Calculated properties

[PET-MAD-S 1.6 (machine-learned potential)] Al2Se5 (I4/m): cell volume per atom = 25.3 Å³ per atom
[PET-OMAD-S (machine-learned potential)] MoTi3Si2Ge2 (Pmm2, no. 25): softest optical mode frequency at q = 0 (negative if unstable) = 101.8 1/cm
[PBEsol] YLuO3 (P2/m, no. 10): formation energy = -3.57 eV atom⁻¹
[PET-OMat-S (machine-learned potential)] Al4GaN2P3 (I-4m2, no. 119), -1.6% biaxial strain parallel to (001): cell volume per atom = 15.8 Å³ per atom
[SevenNet-l3i5 (machine-learned potential)] Rb2NaTeF (P4/mmm, no. 123): stiffness matrix element C44 = 16.76 GPa, Poisson's ratio (Voigt–Reuss–Hill average) = 0.306, speed of sound (longitudinal, polycrystalline) = 3.101 km s⁻¹, transverse elastic wave velocity in the polycrystal = 1.640 km s⁻¹, Debye characteristic temperature from elastic data = 173.9 K
[PET-OMat-S (machine-learned potential)] ZnSiBi2 (I-42d, no. 122): formation energy = 0.24 eV atom⁻¹
[PBEsol] Bi2CaBaO4I2 (Amm2, no. 38): transverse elastic wave velocity in the polycrystal = 1.805 km s⁻¹, Debye characteristic temperature from elastic data = 211.2 K
[PBEsol] PtAg (P4/nmm, no. 129), using the RuPt cell parameters: near-Fermi-level density of states (DOS, window half-width ≈ 0.2 eV) = 0.782 states/eV per atom, ⟨vF⟩ = 4.519 10⁵ m/s
[PET-OMat-S (machine-learned potential)] NbTa2 (P4/nmm, no. 129): cell volume per atom = 18.3 Å³ per atom
[r2SCAN+D3(BJ)] P2S3 (P21/c): mean bond length between the P site and its 3 nearest neighbours = 2.136 Å
[PBEsol] SrZn2P2 (I4/mmm) (remark: doubtful: the gap is so narrow that the bands may be crossed or inverted): theoretical minimum direct band gap = 0.564 eV [observed: SrZn2P2 (P-3m1): smallest direct gap 1.89 eV (powder, diffuse reflectance)]
[PET-OMAD-S (machine-learned potential)] Ca4PbTe5 (I4/mmm), at 1 GPa: cell volume per atom = 31.0 Å³ per atom
[MACE-MPA-0 (machine-learned potential)] AlIn3PAsSb2 (Cm): bulk modulus B0 = 48 GPa
[PBEsol] Mo4W2TaNb (P4/mmm, no. 123): near-Fermi-level density of states (DOS, window half-width ≈ 0.2 eV) = 0.454 states/eV per atom, isotropic shear modulus μ (Hill approximation) = 119.5 GPa, Hill Young's modulus EH = 312.5 GPa, stiffness matrix element C11 = 426.4 GPa, stiffness matrix element C12 = 223.6 GPa, stiffness matrix element C13 = 164.8 GPa
[RPA@r2SCAN] Ir3Re (P6_3/mmc, no. 194): formation energy = -0.14 eV atom⁻¹
[MACE-MPA-0 (machine-learned potential)] AgBaSi2P3 (P2_1/m, no. 11): softest optical mode frequency at q = 0 (negative if unstable) = 32.82 1/cm